Computed values

Task: estimate the r2SCAN result for tetragonal CsCaP (No. 129) (remark: without LO-TO splitting).
Answer: highest zone-center phonon frequency 244 cm-1

Q: What does HSE06 give for NiAgIn2 (P-3m1)?
A: The density of states within about 0.4 eV of the Fermi level is 0.384 states/eV per atom and the highest zone-centre vibration of the computed cell is 219.2 cm⁻¹.

Task: estimate the LDA result for orthorhombic NbTa2W3 (No. 35).
Answer: volume 16.3 Å³/atom

Task: estimate the r2SCAN result for InSc3Ag2 (P4/mmm).
Answer: density 6.206 g/cm³, mean distance to the nearest neighbour 2.970 Å, lattice constant a 3.441 Å, lattice constant c 10.52 Å and mean distance from the In site to its 14 nearest neighbours 3.249 Å

Task: estimate the LDA result for half-Heusler YPdSb (F-43m).
Answer: volume 22.6 Å³/atom

Q: What does LDA give for orthorhombic CrIr5 (No. 65)?
A: The density of states within about 0.2 eV of the Fermi level is 0.846 states/eV per atom, the spin polarisation near the Fermi level is 16.85 % and the largest spin moment on one atom is 1.007 μB.

Task: estimate the PBEsol result for orthorhombic LaMoN3 (No. 26) (+0.8% [010] uniaxial strain).
Answer: energy relative to the unstrained cell 0.560 meV/atom and uniaxial stress, positive in tension 1.730 GPa

Q: What does AM05 give for rhombohedral MgCd4Se2Te3 (No. 160) (under 6 GPa pressure)?
A: The volume is 28.6 Å³/atom.

Q: What does r²SCAN+D3(BJ) give for rhombohedral gallium monosulfide (No. 166)?
A: The lattice constant a is 3.586 Å, the lattice constant c is 23.17 Å, the density is 3.930 g/cm³, the mean distance to the nearest neighbour is 2.329 Å and the shortest distance from Ga to another atom is 2.329 Å.
As measured, GaS (R-3m) has a = 3.605, c = 23.45 Å (3-layer polytype, powder X-ray diffraction). As measured, GaS (hexagonal (lamellar), P63/mmc) has a density of 3.86 g/cm³.

Task: estimate the PET-OMat-S (machine-learned potential) result for In3Ga2AlSb6 (P-4m2).
Answer: formation energy -0.11 eV/atom

Q: What does HSE06+D3 give for TeSe2 (C2)?
A: The lattice constant a is 8.036 Å, the lattice constant b is 4.381 Å, the lattice constant c is 5.206 Å, the density is 5.176 g/cm³, the mean distance to the nearest neighbour is 2.441 Å and the β of the conventional cell is 91.42 °.

Q: What does r²SCAN-L give for trigonal In3Ga3P4As2 (No. 156)?
A: The mean electron effective mass is 0.14 m_e.

Task: estimate the PET-OMat-S (machine-learned potential) result for zinc-blende manganese mononitride (No. 216).
Answer: volume 10.0 Å³/atom

Task: estimate the MACE-MPA-0 (machine-learned potential) result for hexagonal BaNi3Ag2 (No. 191).
Answer: bulk modulus 76 GPa

Task: estimate the PBEsol result for tetragonal Be2SeTe (No. 122) (+0.75% (100) biaxial strain).
Answer: energy relative to the unstrained cell 0.819 meV/atom and mean in-plane stress, positive in tension 0.896 GPa

Task: estimate the SevenNet-0 (machine-learned potential) result for monoclinic Zn2Sb2O7 (No. 12).
Answer: shear modulus (Hill average) 19.84 GPa, Young's modulus (Hill average) 53.61 GPa, Poisson's ratio (Hill average) 0.351, longitudinal speed of sound in a polycrystal 4.209 km/s, transverse speed of sound in a polycrystal 2.018 km/s and elastic Debye temperature 273.5 K

Task: estimate the r²SCAN+D4 result for tetragonal argentic oxide (No. 131).
Answer: density of states within about 0.2 eV of the Fermi level 0.440 states/eV per atom and mean Fermi velocity 3.554 10⁵ m/s

Task: estimate the MS1 result for orthorhombic Al4As3Sb (No. 25) (+0.5% (001) biaxial strain).
Answer: energy relative to the unstrained cell 0.415 meV/atom and mean in-plane stress, positive in tension 0.551 GPa

Task: estimate the HISS result for tetragonal NbPd2Al (No. 123) (under 2 GPa pressure) (remark: without LO-TO splitting).
Answer: highest zone-center phonon frequency 314 cm-1

Task: estimate the LDA result for rhombohedral Al5N2P2Sb (No. 160) (+2.25% [11-20] uniaxial strain).
Answer: density of states within about 0.2 eV of the Fermi level 0.195 states/eV per atom

Task: estimate the DSH result for ScBiO4 (Cmmm).
Answer: calculated band gap 2.60 eV

Task: estimate the GAM result for cubic Ba2CuSeO6 (No. 225).
Answer: net magnetic moment 0.10 μB/atom

Q: What does MACE-MPA-0 (machine-learned potential) give for K2H6GeO6 (R-3)?
A: The elastic constant C44 is 18.46 GPa, the Poisson's ratio (Hill average) is 0.366, the longitudinal speed of sound in a polycrystal is 4.254 km/s, the transverse speed of sound in a polycrystal is 1.956 km/s and the elastic Debye temperature is 299.7 K.

Q: What does r2SCAN give for Ta2Si3C4Ge (I-4m2) (-3% biaxial strain in the (110) plane) (remark: without LO-TO splitting)?
A: The highest zone-center phonon frequency is 758 cm-1.